{"compound": "GeO2", "space_group": "Ibam", "measured": "GeO2 (P42/mnm): volume = 9.21 Å³/atom (diffraction)", "method": "HSE06 hybrid DFT", "volume [Å³/atom]": 15.3}
{"compound": "InAl3P4", "space_group": "P3m1", "method": "PET-OMat-S (machine-learned potential)", "volume [Å³/atom]": 22.2}
{"compound": "RhNi₂AgAl₄", "space_group": "P4/mmm", "method": "SevenNet-0 (machine-learned potential)", "volume [Å³/atom]": 13.5}
{"compound": "YNbO₄", "space_group": "P2/c", "system": "+1.2% [100] uniaxial strain", "measured": "unstrained YNbO4 (C2/c): volume = 12.36 Å³/atom (diffraction)", "method": "HISS", "volume [Å³/atom]": 12.1}
{"compound": "AlPbO₃", "space_group": "P-31m", "method": "DFT (PBEsol)", "volume [Å³/atom]": 15.0}
{"compound": "cubic Hf3N4", "space_group": "I-43d", "measured": "volume = 10.75 Å³/atom (diffraction)", "method": "r2SCAN meta-GGA", "volume [Å³/atom]": 10.8}
{"compound": "Tl₃PO₄", "space_group": "P6₃", "method": "DFT (PBEsol)", "volume [Å³/atom]": 19.5}
{"compound": "Ba3SrHf2Se4S4", "space_group": "P1", "method": "DFT (PBEsol)", "volume [Å³/atom]": 30.8}
{"compound": "Ti2MoAl", "space_group": "P42/mmc", "method": "r2SCAN meta-GGA", "volume [Å³/atom]": 15.9}
{"compound": "Ti2InC", "space_group": "P63/mmc", "system": "+1.2% biaxial strain in the (10-10) plane", "method": "PET-OMat-S (machine-learned potential)", "volume [Å³/atom]": 15.5}
{"compound": "BaTiP2S8", "space_group": "P-3", "system": "+3% biaxial strain in the (0001) plane", "method": "DFT (PBEsol)", "volume [Å³/atom]": 22.0}
{"compound": "CdGePBi", "space_group": "I212121", "method": "PET-OMat-S+D3(BJ) (machine-learned potential)", "volume [Å³/atom]": 27.7}
{"compound": "PdSbAs", "space_group": "Pmn2₁", "system": "ε_biax = +1.6% in the (001) plane", "method": "DFT-LDA", "volume [Å³/atom]": 20.9}
{"compound": "WIn₂BiO₈", "space_group": "Cmmm", "method": "DFT (PBEsol)", "volume [Å³/atom]": 13.0}
{"compound": "SnTaGe₂", "space_group": "Pmc2₁", "method": "AM05", "volume [Å³/atom]": 21.7}
{"compound": "NaCaLuH₆", "space_group": "P-6", "system": "under 5 GPa", "method": "DFT (PBEsol)", "volume [Å³/atom]": 9.7}